Calculated properties

[r2SCAN meta-GGA] GeSiCSn (I212121): a-axis lattice constant = 5.165 Å, b-axis lattice constant = 5.355 Å, lattice parameter c = 10.37 Å
[r2SCAN meta-GGA] TiCu5 (F-43m), Ti-site vanadium, 1-in-4 replacement: a-axis lattice constant = 6.701 Å, average distance from the impurity site to the 16 nearest atoms = 2.811 Å, relative change in mean atomic volume = 0.008 %
[r2SCAN meta-GGA] MgPtPd2 (P4/mmm), Zn substituting for Pd, 1 in 16: a-axis lattice constant = 3.929 Å, lattice parameter c = 3.920 Å, average distance from the impurity site to the 12 nearest atoms = 2.755 Å, relative change in mean atomic volume = -0.342 %
[r²SCAN+D3(BJ)] Hf3Ti3TeS5Se6 (P31m), intermediate pair configuration: a-axis lattice constant = 6.269 Å, lattice parameter c = 24.43 Å, shortest Te–Te distance = 6.134 Å
[r2SCAN meta-GGA] Sr5Pt2Sn (I4/mcm), Ca substituting for Sr (3-fold site), 5% Ca: a-axis lattice constant = 8.232 Å, lattice parameter c = 15.32 Å, average distance from the impurity site to the 3 nearest atoms = 3.098 Å, relative change in mean atomic volume = -0.744 %
[r2SCAN meta-GGA] CaPd6As4 (P-6m2): a-axis lattice constant = 7.390 Å, lattice parameter c = 3.933 Å
[DFT (PBEsol)] corundum-type Ga2O3, Ga-site Zn, 1-in-16 replacement: a-axis lattice constant = 5.013 Å, lattice parameter c = 13.48 Å, average distance from the impurity site to the 6 nearest atoms = 2.067 Å, relative change in mean atomic volume = 0.455 %
[HSE06 hybrid DFT] Zn8S4Se3Te (P3m1): a-axis lattice constant = 3.973 Å, lattice parameter c = 25.98 Å
[r2SCAN meta-GGA] YSi2 (P6/mmm), Si-site Zn, 1-in-16 replacement: a-axis lattice constant = 4.066 Å, lattice parameter c = 4.000 Å, average distance from the impurity site to the 3 nearest atoms = 2.364 Å, relative change in mean atomic volume = -0.211 %
[r2SCAN meta-GGA] BaPt3 (R-3m): a-axis lattice constant = 4.575 Å, lattice parameter c = 16.30 Å, density ρ = 12.18 g/cm^3, mean nearest-neighbour (NN) spacing = 2.733 Å, smallest interatomic separation = 2.654 Å
[r2SCAN meta-GGA] La2RhAu3Zn4 (P-4m2): a-axis lattice constant = 4.272 Å, lattice parameter c = 10.96 Å
[r2SCAN meta-GGA] Ca2Pd3Sb2 (C2/m): a-axis lattice constant = 10.89 Å, b-axis lattice constant = 4.348 Å, lattice parameter c = 6.979 Å
[r2SCAN meta-GGA] monoclinic InVO4 (C2/m): a-axis lattice constant = 10.31 Å, b-axis lattice constant = 9.429 Å, lattice parameter c = 7.058 Å, β (conventional cell) = 104.8 degrees; vs experimental value: a = 10.271, b = 9.403, c = 7.038 Å (powder X-ray diffraction, on the paper's own axes)
[r2SCAN meta-GGA] SnSiGe2 (P3m1), Sn-site Al (site 1 of 4), 1-in-12 replacement: a-axis lattice constant = 4.087 Å, lattice parameter c = 27.25 Å, average distance from the impurity site to the 4 nearest atoms = 2.451 Å, relative change in mean atomic volume = -1.039 %
[r2SCAN meta-GGA] Pd12CuIn3 (P4/mmm), In-site Cd (site 1 of 2), 1-in-6 replacement: a-axis lattice constant = 3.997 Å, lattice parameter c = 15.53 Å, average distance from the impurity site to the 12 nearest atoms = 2.833 Å, relative change in mean atomic volume = -0.068 %
[r2SCAN meta-GGA] SrMg4La5 (P4/mmm): a-axis lattice constant = 4.015 Å, lattice parameter c = 21.42 Å
[DFT (PBEsol)] Y3Au2Zn, (110) thin film, ca. 13 Å thick: a-axis lattice constant = 5.007 Å, b-axis lattice constant = 10.60 Å, mean nearest-neighbour (NN) spacing = 2.976 Å, distance between the outermost atomic planes = 10.09 Å
[r2SCAN meta-GGA] Sc4In3AlN8 (R3m), Sc-site Hf (site 1 of 4), 8.33% Hf-doped: a-axis lattice constant = 3.199 Å, lattice parameter c = 62.25 Å, average distance from the impurity site to the 6 nearest atoms = 2.203 Å, relative change in mean atomic volume = 0.335 %
[r2SCAN meta-GGA] BaMg2AgIn (I4mm), Ag-site Zn, 20% Zn-doped: a-axis lattice constant = 4.859 Å, lattice parameter c = 12.01 Å, average distance from the impurity site to the 5 nearest atoms = 2.828 Å, relative change in mean atomic volume = -0.169 %
[r2SCAN meta-GGA] FePt3 (P4/mmm), Pt-site Ir (site 2 of 2), 1-in-24 replacement: a-axis lattice constant = 3.894 Å, lattice parameter c = 3.856 Å, average distance from the impurity site to the 12 nearest atoms = 2.728 Å, relative change in mean atomic volume = -0.243 %
[DFT (PBEsol)] 12R-Ba4CeMn3O12, O-site F (6-fold site), 1-in-36 replacement (remark: not the ground state): a-axis lattice constant = 5.758 Å, lattice parameter c = 28.59 Å, average distance from the impurity site to the 2 nearest atoms = 2.117 Å, relative change in mean atomic volume = -0.077 %
[r2SCAN meta-GGA] Au4Ag4Sn (I4/mmm): a-axis lattice constant = 9.034 Å, lattice parameter c = 3.979 Å
[r2SCAN meta-GGA] Hf2TiSi2 (C2/m): a-axis lattice constant = 10.82 Å, b-axis lattice constant = 3.756 Å, lattice parameter c = 9.694 Å, density ρ = 8.820 g/cm^3, mean nearest-neighbour (NN) spacing = 2.530 Å, β (conventional cell) = 118.2 degrees
[r2SCAN meta-GGA] BaYZn2Ge2 (P6_3/mmc): a-axis lattice constant = 4.251 Å, lattice parameter c = 18.12 Å
[r2SCAN meta-GGA] TiIrGe (P-6m2): a-axis lattice constant = 4.256 Å, lattice parameter c = 2.863 Å, density ρ = 11.57 g/cm^3, mean nearest-neighbour (NN) spacing = 2.586 Å, average distance from Ge to its 3 nearest neighbors = 2.457 Å
[r2SCAN meta-GGA] CuZnO2 (P3m1): a-axis lattice constant = 3.192 Å, lattice parameter c = 5.259 Å
[DFT (PBEsol)] τ-Co23B6: a-axis lattice constant = 10.28 Å; vs experimental value: a = 10.462 Å (single crystal, single-crystal X-ray diffraction)
[r2SCAN meta-GGA] WTi2VC4 (P-1), W-site Mo, 1-in-4 replacement: a-axis lattice constant = 3.026 Å, b-axis lattice constant = 5.235 Å, lattice parameter c = 5.273 Å, average distance from the impurity site to the 6 nearest atoms = 2.160 Å, relative change in mean atomic volume = -0.021 %
[r2SCAN meta-GGA] IrB3 (P6_3/mmc): a-axis lattice constant = 2.929 Å, lattice parameter c = 9.184 Å
[r2SCAN meta-GGA] PdAu4Ag4 (I4/mmm): a-axis lattice constant = 8.706 Å, lattice parameter c = 4.048 Å, density ρ = 14.35 g/cm^3, mean nearest-neighbour (NN) spacing = 2.874 Å, smallest interatomic separation = 2.871 Å
[HSE06 hybrid DFT] Cs4HgP2 (R-3m): a-axis lattice constant = 6.248 Å, lattice parameter c = 28.38 Å, density ρ = 4.123 g/cm^3, mean nearest-neighbour (NN) spacing = 3.089 Å, smallest interatomic separation = 2.397 Å
[r2SCAN meta-GGA] Cd2Zn3S2Te3 (Cm): a-axis lattice constant = 7.360 Å, b-axis lattice constant = 4.249 Å, lattice parameter c = 17.61 Å